Calculated properties

cubic V-Hg compound VHg (Pm-3m, cubic); r2SCAN meta-GGA (remark: not the ground state); density of states within about 0.2 eV of the Fermi level 1.598 states/eV per atom; mean Fermi velocity 2.803 10⁵ m/s; spin polarisation near the Fermi level 72.39 %; largest spin moment on one atom 2.367 μB
orthorhombic ordered GeSe0.5Te0.5 (Pmn2_1, orthorhombic), +2.4% (010) biaxial strain, out-of-plane dimension fixed; HSE06 hybrid DFT; theoretical band gap 1.2 eV
L10 AuCu (P4/mmm, tetragonal), +1.6% axial strain in the [110] direction; GGA-PBEsol; volume 14 Å³/atom; vs expt.: unstrained AuCu (P4/mmm): volume = 14.39 Å³/atom (diffraction)
monoclinic gold silver antimonide (Au4AgSb) (C2/m, monoclinic); GGA-PBEsol; theoretical band gap 0.0 eV
orthorhombic Ag1 As1 Au2 S4 (Pmn2_1, orthorhombic); B1WC; theoretical band gap 1.8 eV
cubic molybdenum trichloride (MoCl3) (Pm-3m, cubic), 0.5 GPa; WC; density of states within about 0.2 eV of the Fermi level 1.210 states/eV per atom; mean Fermi velocity 3.868 10⁵ m/s
alpha-calcium fluoride, -0.5% axial strain in the [111] direction; HSE06 hybrid DFT; theoretical smallest direct gap 9.624 eV; hole mass (harmonic mean over directions) 1.946 m_e; energy relative to the unstrained cell 0.091 meV/atom; uniaxial stress, positive in tension -0.436 GPa; vs expt.: unstrained CaF2 (Fm-3m): smallest direct gap = 12.1 eV (far-UV reflectance)
YSc3In2N6 (Amm2), -3.6% biaxial strain in the (001) plane; r2SCAN meta-GGA (remark: doubtful: two programs disagree under PBEsol); hole mass (harmonic mean over directions) 0.519 m_e
triclinic Hf-Mn-Fe-Co compound Hf4Mn2Fe3Co3 (P-1, triclinic); MACE-MPA-0 (machine-learned potential); volume 14 Å³/atom
HfZrI4Cl2 (C2), +2% biaxial strain in the (001) plane, other dimensions held; r2SCAN+D3(BJ); reflectance at 589 nm 12.66 %; refractive index at 589 nm 2.103; extinction coefficient at 589 nm 0.055; refractive index at 193 nm 2.090; extinction coefficient at 193 nm 0.886
monoclinic ordered Ta0.5Nb0.5Ir5 (C2/m, monoclinic); DFT-LDA (remark: doubtful: it includes the strain energy of another functional's geometry); energy of formation -0.4 eV/atom
orthorhombic F2 Hf1 Te1 (Pmmn, orthorhombic); r2SCAN meta-GGA; median energy of the optical transitions 4.274 eV
trigonal lead mercury selenide (PbHgSe2) (P3m1, trigonal); HSE06 hybrid DFT (remark: doubtful: it includes the strain energy of another functional's geometry); energy of formation -0.4 eV/atom
tetragonal indium gallium aluminum phosphide (In2GaAl2P5) (I-4m2, tetragonal); HSE06 hybrid DFT; theoretical band gap 2.2 eV
WMn2B4 (Immm), +4.5% biaxial strain in the (010) plane, other dimensions held; MS-PBEl; net moment 0.6 μB/atom
rhombohedral mercury sulfide (HgS) (R3m, rhombohedral); PET-OMat-S (machine-learned potential); bulk modulus 49 GPa; vs expt.: HgS (cinnabar, P3121): bulk modulus = 19.4 GPa (diamond-anvil powder XRD)
trigonal hafnium carbide (Hf2C) (P-3m1, trigonal); r2SCAN meta-GGA; energy of formation -0.8 eV/atom
tetragonal Rh-Ni-Cu-Al compound RhNiCu3Al5 (P4mm, tetragonal), -1% biaxial strain parallel to (100); r2SCAN meta-GGA; volume 13 Å³/atom
hexagonal rubidium yttrium thallium selenide (RbY2TlSe4) (P-6m2, hexagonal), +1% biaxial strain parallel to (11-20); LAK (remark: doubtful); mean electron mass 0.77 m_e
monoclinic C10H6Tl2F4N4 (C2/m, monoclinic), 2 GPa; r2SCAN+D3(BJ); volume 11 Å³/atom
monoclinic Cu-Cd-Al compound Cu4CdAl (C2/m, monoclinic); GGA-PBEsol; lowest optical phonon at the zone centre (negative if imaginary) 54.13 cm⁻¹
tetragonal tantalum vanadium carbide (Ta4VC4) (I4/m, tetragonal); GGA-PBEsol; volume 12 Å³/atom
tetragonal Mo-Pt compound MoPt4 (I4/m, tetragonal), +2.4% biaxial strain parallel to (001); GGA-PBEsol; density of states within about 0.2 eV of the Fermi level 0.911 states/eV per atom; energy relative to the unstrained cell 19.49 meV/atom; mean in-plane stress, positive in tension 8.363 GPa
trigonal silver indium gallium oxide (Ag2InGaO4) (P-3m1, trigonal); GGA-PBEsol; lowest optical phonon at the zone centre (negative if imaginary) 28.27 cm⁻¹